Calculated properties

1. trigonal Ga4TeSe3 [P3m1, #156]: PBE+D3(BJ) compression modulus 31 GPa
2. CdZn3O4 [P3m1], +1.5% biaxial strain in the (0001) plane: HSE06@PBE theoretical band gap 1.74 eV [lab value: CdZn3O4 (alloy, P63mc): band gap = 2.46 eV (film, near-band-edge luminescence)]